## CaV₂O₆ (space group C2/m), -2.4% biaxial strain parallel to (001)
DD-r2SCANH results
calculated band gap: 5.42 eV

## La2ZrO2 (space group I4/mmm)
v2-sregTM results
calculated band gap: 0.00 eV

## MoF₃ (space group Pm-3m)
HSE results
calculated band gap: 2.72 eV

## C11H24Cl6In2Te2 (space group P-1)
LDA results
calculated band gap: 3.29 eV

## Mn2AlB2 MAB phase (space group Cmmm), -1.2% biaxial strain in the (100) plane
LDA results
calculated band gap: 0.00 eV
measured: unstrained Mn2AlB2 (Cmmm): band gap = 0 eV (metallic, no gap)

## ordered Hf₀.₅Zr₀.₅SnSeTe₃ (space group Pm), keeping the HfZrTi₂Se₂Te₆ lattice
HSE results
calculated band gap: 0.00 eV

## Hf₃Ru (space group Pm-3n), keeping the Nb₃Ru lattice
HSE results
calculated band gap: 0.00 eV

## SnCdSSe (space group P2/m), -2.4% biaxial (001) strain at constant perpendicular cell length
WC results
calculated band gap: 0.00 eV